According to BLYP, ordered CuS$_{0.5}$Se$_{0.5}$ (space group #156) (-1.5% biaxial strain in the (0001) plane) has a volume of 19.7 Å³ per atom.

According to PET-OMat-S (machine-learned potential), hexagonal CW (space group #187) (-1.5% biaxial strain in the (0001) plane) has an energy relative to the unstrained cell of 12.72 meV/atom and a mean in-plane stress, positive in tension of -13.21 GPa.

According to MACE-MPA-0 (machine-learned potential), Mn2AsBr (space group R3m) (remark: doubtful: it includes the strain energy of another functional's geometry) has a formation energy of -0.05 eV per atom.

According to PBE, rock-salt CZr has a volume of 13.0 Å³ per atom. Experimentally, it has a volume of 12.98 Å³/atom (298 K, diffraction).

At the r²SCAN+rVV10 level, SnSiO4 (space group C2) (at 4 GPa) (remark: doubtful) shows a hole mass (harmonic mean over directions) of 5.992 m_e.

According to r²SCAN, GaSb has a shear modulus (Hill average) of 31.86 GPa, a Young's modulus (Hill average) of 79.48 GPa, an elastic constant C11 of 83.72 GPa, an elastic constant C12 of 36.80 GPa and an elastic constant C44 of 39.11 GPa. Experimentally, it has a shear modulus of 34.2 GPa (isotropic average of measured elastic constants), a Young's modulus of 76 GPa (cubic, 298 K), a C11 of 88.39 GPa (single crystal, 298 K), a C12 of 40.4 GPa (ZnS type, single crystal, adiabatic) and a C44 of 43.3 GPa (zincblende, single crystal).

At the r²SCAN level, CHf$_4$N$_5$Nb$_2$ (space group #164) shows a formation energy of -1.58 eV per atom.

At the GW (G0W0 from PBEsol) level, MgN$_2$Si (space group #160) shows a theoretical band gap of 3.01 eV. Experimentally, MgN2Si (Pna21) has a band gap of 5.6 eV (X-ray emission and absorption).